At the r2SCAN meta-GGA level, intermetallic Mn3FeAl4 (#123) (elements: metals) shows a lowest antisite pair formation energy of 0.12 eV. According to r2SCAN meta-GGA, the (10-10) surface of Ba3ZnTiWO9 (P63mc) (remark: about 1.4 eV more on a face of like energy) has an EA (semi-local DFT) of 1.37 eV and a semi-local DFT ionization potential (IP) of 4.82 eV. According to r²SCAN+U, the calcium nickel palladium oxide CaNiPd3O8 (#166) has an enthalpy of formation of -1.16 eV per atom. According to r2SCAN meta-GGA, Ba3ZnSb2O9 (P63/mmc) has an enthalpy of formation of -2.32 eV per atom. According to r²SCAN+rVV10, rock-salt HfC has an atomic volume of 12.4 A^3/atom. According to the study of adsorption in HSE06 (starting from r²SCAN's structures), the (0001) A-type Pr2O3 surface (slab: large) has a H adsorption energy (HSE06) of 1.417 eV. According to HSE06 hybrid DFT, the magnesium titanium nitride Mg4TiN4 (#2) has a calculated minimum vertical gap between the valence and conduction bands of 2.90 eV. At the r²SCAN+rVV10 level, PtIn31Sb32 (P-43m) shows an enthalpy of formation of -0.18 eV per atom. According to r²SCANh, SrMg7Al16Ge8N32 (#121) has a net magnetization of 0.00 μ_B/atom. At the r²SCAN+rVV10 level, the (1 1 -1) Hf4ON surface (#14) shows an E_surf of 2.45 J m-2. According to an estimate of Ce³⁺'s light (PBEsol ΔSCF and a learned potential's force constants), the strontium yttrium fluoride SrYF5 (#15) has an estimated Stokes shift for trivalent cerium of 0.24 eV and an estimated spectral width of each of the two luminescence bands of trivalent cerium at 300 K of 197 meV. According to band alignment in G0W0 (on r²SCAN's bands), the (1 0 0) face of sodium copper titanium sulfide NaCuTiS3 (#62) has a quasiparticle ionisation energy (IE) from G_0W_0 of 3.74 eV and an E_vac − E_CBM (G_0W_0) of 2.99 eV. According to DFT (PBEsol), Sc2OsRh (Fm-3m) has a density ρ of 9.90 g/cc, an energy relative to the most stable decomposition products of 23 meV atom⁻¹ and a total density of states (TDOS) at E_F of 0.48 per eV per atom. According to HSE06 hybrid DFT, CsTbZnSe3 (Cmcm) (remark: 4f levels left out) has a calculated energy gap of 3.00 eV. At the r2SCAN meta-GGA level, Sm2Mn12P7 (P-6) shows a density ρ of 6.41 g/cc, an energy relative to the most stable decomposition products of -7 meV atom⁻¹ and a total density of states (TDOS) at E_F of 0.51 per eV per atom. According to HSEsol, the strontium mercury zinc sulfide Sr8Hg7ZnS16 (#2) has a calculated energy gap of 3.18 eV. At the r²SCAN+U level, neutral v_O in inverse spinel MgFe2O4 (#91) (O-rich) shows a formation energy of 4.30 eV. According to r2SCAN meta-GGA, the (2 1 1) Heusler Ni2TiGa surface (no spin) has an E_surf of 2.15 J m-2. According to r2SCAN meta-GGA, the strontium tungsten nitride Sr3WN4 (#31) has a density ρ of 5.38 g/cc, an energy relative to the most stable decomposition products of 49 meV atom⁻¹ and an E_coh per atom of 5.20 eV per atom. According to r2SCAN meta-GGA, the rubidium molybdenum selenide RbMo3Se3 (#176) has an enthalpy of formation of -0.85 eV per atom. At the r2SCAN meta-GGA level, the strontium manganese iridium oxide Sr24MnIr7O48 (#2) shows a density ρ of 6.32 g/cc, an energy relative to the most stable decomposition products of 15 meV atom⁻¹ and an E_coh per atom of 5.23 eV per atom. At the r2SCAN meta-GGA level, monoclinic celsian BaAl2Si2O8 shows a shear modulus of 38 GPa and a Young's modulus E of 101 GPa. Experiment gives it a Young's modulus of 100 GPa (celsian, ceramic, 298 K, flexural modulus, flexure). According to r²SCAN+rVV10, the (1 0 0) face of barium yttrium oxide BaY2O4 (#62) has an E_surf of 1.17 J m-2. At the RPBE level, the (001) surface of ZrFe2Si2 (I4/mmm) (remark: relaxed again to a c axis 11% shorter than its try's) shows an E_ads(C) from RPBE of 2.17 eV.